CsKS (space group F-43m) by r2SCAN+D4 → shear modulus (Hill average) 4.87 GPa, Young's modulus (Hill average) 13.36 GPa, elastic constant C11 28.84 GPa, elastic constant C12 11.62 GPa, elastic constant C44 3.26 GPa
K₅NaTe₃ (space group P6̄2m) by SevenNet-0 (machine-learned potential) → shear modulus (Hill average) 7.38 GPa, Young's modulus (Hill average) 19.41 GPa, elastic constant C11 29.31 GPa, elastic constant C12 16.10 GPa, elastic constant C13 5.12 GPa, elastic constant C33 47.26 GPa
RbLaHf2O6 (space group P4/mmm) by MACE-MPA-0 (machine-learned potential) → shear modulus (Hill average) 93.66 GPa, Young's modulus (Hill average) 237.6 GPa, elastic constant C11 304.1 GPa, elastic constant C12 88.71 GPa, elastic constant C13 102.8 GPa, elastic constant C33 345.5 GPa
ordered Al₀.₅In₁.₅O₃ (space group R3) by MACE-MPA-0 (machine-learned potential) → shear modulus (Hill average) 75.53 GPa, Young's modulus (Hill average) 196.6 GPa, elastic constant C11 295.6 GPa, elastic constant C12 138.7 GPa, elastic constant C13 100.5 GPa, elastic constant C33 234.3 GPa
open-framework Si (Si24) by MACE-MPA-0 (machine-learned potential) → shear modulus (Hill average) 41.20 GPa, Young's modulus (Hill average) 103.9 GPa, energy relative to the lonsdaleite structure 105.5 meV/atom, Poisson's ratio (Hill average) 0.261, Vickers hardness (empirical estimate) 6.222 GPa, longitudinal speed of sound in a polycrystal 7.704 km/s; vs experiment: Si (Fd-3m): shear modulus = 65 GPa (single crystal, approximate), Young's modulus = 160 GPa (298 K), microindentation hardness = 1150 kgf/mm²; Si (cubic, Fd-3m): longitudinal speed of sound = 9 km/s; Si (diamond, Fd-3m): Poisson's ratio = 0.22 (single crystal)
cubic BN by LDA → shear modulus (Hill average) 405.4 GPa, Young's modulus (Hill average) 912.2 GPa, energy relative to the P-6m2 structure -64.05 meV/atom; vs experiment: shear modulus = 399 GPa (zincblende, single crystal, Brillouin scattering), Young's modulus = 890 GPa (cubic)
AlBa₄Sn₃ (space group Pmm2) by PET-MAD-S 1.6 (machine-learned potential) → shear modulus (Hill average) 16.50 GPa, Young's modulus (Hill average) 41.41 GPa, Poisson's ratio (Hill average) 0.255, longitudinal speed of sound in a polycrystal 3.187 km/s, transverse speed of sound in a polycrystal 1.829 km/s, elastic Debye temperature 178.0 K
ordered NaAgSe₀.₅Te₀.₅ (space group P4mm) by PET-OMat-S (machine-learned potential) → shear modulus (Hill average) 13.89 GPa, Young's modulus (Hill average) 36.43 GPa, elastic constant C11 58.85 GPa, elastic constant C12 11.95 GPa, elastic constant C13 24.14 GPa, elastic constant C33 52.34 GPa
Nb₂O₆SrTa (space group Amm2) by MACE-MPA-0 (machine-learned potential) → shear modulus (Hill average) 52.47 GPa, Young's modulus (Hill average) 139.8 GPa
cubic CoO (space group Fm3̄m) by MACE-MPA-0 (machine-learned potential) (remark: not the ground state) → shear modulus (Hill average) 80.05 GPa, Young's modulus (Hill average) 203.2 GPa, elastic constant C11 258.1 GPa, elastic constant C12 91.36 GPa, elastic constant C44 77.90 GPa; vs experiment: shear modulus = 71.3 GPa (cubic, single crystal, 298 K, Hill average from single-crystal moduli), Young's modulus = 186 GPa (cubic, 293 K, polycrystal average from single-crystal data), C11 = 261.7 GPa (298 K), C12 = 147 GPa (rock salt, single crystal), C44 = 80 GPa (NaCl structure, single crystal)
ordered Ga₀.₇₅Al₀.₂₅As₀.₇₅Sb₀.₂₅ (space group P3m1) by GFN1-xTB (tight binding) → shear modulus (Hill average) 23.35 GPa, Young's modulus (Hill average) 61.91 GPa, elastic constant C11 90.85 GPa, elastic constant C12 49.29 GPa, elastic constant C13 32.43 GPa, elastic constant C33 122.6 GPa
O₂Sn (space group P3₂21) by SevenNet-l3i5 (machine-learned potential) → shear modulus (Hill average) 6.94 GPa, Young's modulus (Hill average) 18.10 GPa, elastic constant C11 22.04 GPa, elastic constant C12 10.86 GPa, elastic constant C13 8.98 GPa, elastic constant C33 39.05 GPa; vs experiment: O2Sn (P42/mnm): shear modulus = 101.7 GPa, Young's modulus = 230 GPa (typical, dense ceramic)
FK (space group Fm3̄m) by PET-OMAD-S (machine-learned potential) → shear modulus (Hill average) 17.92 GPa, Young's modulus (Hill average) 45.15 GPa, elastic constant C11 66.09 GPa, elastic constant C12 13.95 GPa, elastic constant C44 13.88 GPa, Poisson's ratio (Hill average) 0.260; vs experiment: shear modulus = 16.7 GPa (NaCl structure, polycrystal, 298 K, Voigt-Reuss-Hill average of single-crystal constants, from single-crystal elastic constants), Young's modulus = 41 GPa, C11 = 64.8 GPa (single crystal, 300 K), C12 = 14.6 GPa (NaCl structure, single crystal, 298 K, adiabatic, ultrasonic), C44 = 12.3 GPa (at room temperature, on a single crystal), Poisson's ratio = 0.275 (NaCl structure, polycrystal, 298 K, Voigt-Reuss-Hill average of single-crystal constants, from single-crystal elastic constants)
As₂GeZn (space group R3m) by SevenNet-0 (machine-learned potential) → shear modulus (Hill average) 10.16 GPa, Young's modulus (Hill average) 28.59 GPa, energy relative to the I-42d structure 36.15 meV/atom, Poisson's ratio (Hill average) 0.407, longitudinal speed of sound in a polycrystal 3.589 km/s, transverse speed of sound in a polycrystal 1.421 km/s; vs experiment: As2GeZn (I-42d): transverse speed of sound = 2.73 km/s
ordered Zr₀.₅Ti₀.₅N (space group P4/mmm) by PET-OMat-S (machine-learned potential) → shear modulus (Hill average) 134.7 GPa, Young's modulus (Hill average) 343.5 GPa, elastic constant C11 425.9 GPa, elastic constant C12 202.5 GPa, elastic constant C13 133.1 GPa, elastic constant C33 503.6 GPa
zinc blende Sn₀.₅Ge₀.₅ by GFN1-xTB (tight binding) → shear modulus (Hill average) 22.94 GPa, Young's modulus (Hill average) 61.58 GPa, energy relative to the wurtzite structure -19.75 meV/atom, Poisson's ratio (Hill average) 0.342, Vickers hardness (empirical estimate) 3.464 GPa, longitudinal speed of sound in a polycrystal 4.126 km/s